Simulation summary

PBE run on α-NiS in P63/mmc finished: atomic volume = 13 A^3/atom [experimental value: volume 13.60 Å³/atom (diffraction)]
PET-OMAD-S (machine-learned potential) run on Li2PdGa in F-43m, cubic finished: atomic volume = 14 A^3/atom